DFT results

Formula  Space group  Case  Functional  Remark  net magnetic moment μ [Bohr magnetons per atom]  observed
chromium(III) nitride  I4/mmm, no. 139  -2.4% uniaxial strain along [110]  PW91  -  0.00  -
lanthanum iron oxide  R3̄c, no. 167  -  HSE06  -  1.00  LaFeO3 (orthorhombic perovskite, Pnma): saturation moment per atom = 0.0088 μB (single crystal, in a saturating field, weak ferromagnetic moment of canted antiferromagnet, bulk)
titanium chromium aluminum nitride (Ti₂Cr₂AlN₃)  P6₃mc, no. 186  -4.5% biaxial strain in the (0001) plane, other dimensions held  PBE  doubtful: a reported test of magnetic order or of stability may not show what is said of it  0.38  -
hafnium zirconium cobalt boride (HfZrCo₆B)  P4mm, no. 99  -  PBE  -  0.30  -
titanium vanadium oxide (TiVO₄)  P2₁/m, no. 11  -4.5% biaxial strain in the (100) plane  r2SCAN  -  0.17  -
potassium lanthanum ruthenium oxide (KLaRu₂O₆)  I4̄2m, no. 121  +0.75% biaxial strain in the (001) plane  LAK  -  0.40  -
iron zirconium titanium germanide (Fe₄Zr₂Ti₂Ge₇)  Fmm2, no. 42  -  PBE  -  0.15  -
MnV2O6  C2/m  at 4 GPa  LDA  -  0.54  -
cadmium cobalt manganese oxide (CdCo₃Mn₄O₁₂)  Im3̄, no. 204  -  PBE+U  -  1.05  -
iron gold carbide (Fe₃AuC₂)  P6/mmm, no. 191  -  PBE  -  0.22  -
MnCoAlSn  F-43m  -  PBE  -  1.07  -
tetragonal PbVO₃  -  +0.75% biaxial strain in the (001) plane  PBEsol  -  0.00  -
lutetium cobalt boride (Lu₃Co₁₁B₄)  P6/mmm, no. 191  -  PBE  -  0.38  -
calcium manganese vanadium oxide (CaMn₃V₄O₁₂)  Im3̄, no. 204  -  PW91  -  0.95  -
tantalum manganese antimonide (Ta₃Mn₃Sb₂)  Pmm2, no. 25  -  rev-vdW-DF2  -  0.68  -
InScMn2O6  P-3m1  -  LAK  -  0.80  -
terbium bismuth oxide (Tb₂BiO₂)  I4/mmm, no. 139  -3% biaxial strain in the (100) plane  WC  -  2.39  -
Fe-Ga compound Fe₃Ga  Fm3̄m, no. 225  on the lattice of Fe3Si  PBEsol  -  1.39  -
rubidium potassium vanadium fluoride (Rb₂KVF₆)  Fm3̄m, no. 225  -1.2% uniaxial strain along [111]  PBEsol  -  0.20  -
MnFe2Pt3Ni6  Pmm2  +4.5% shear strain between [001] and [100]  PBE  -  1.21  -
molybdenum niobium titanium oxide (MoNbTi₂O₈)  C2/m, no. 12  -3% biaxial strain in the (010) plane  PBEsol  -  0.19  -
chromium thiobromide  Pmmn, no. 59  +1.6% uniaxial strain along [001]  rev-vdW-DF2  -  1.00  unstrained CrSBr (orthorhombic layered van der Waals, Pmmn): saturation moment per atom = 0.9167 μB (single crystal, in a saturating field, magnetization)
FePt  Pm-3m  on the lattice of FeCo  PBE  -  1.43  unstrained FePt (P4/mmm): net moment = 1.7 μB/atom
cadmium vanadium oxide (CdVO₃)  Cmmm, no. 65  -  LDA+U  -  0.20  CdVO3 (Pnma): net moment = 0.2 μB/atom (roughly, at 2 K, by SQUID magnetometry, on a polycrystal)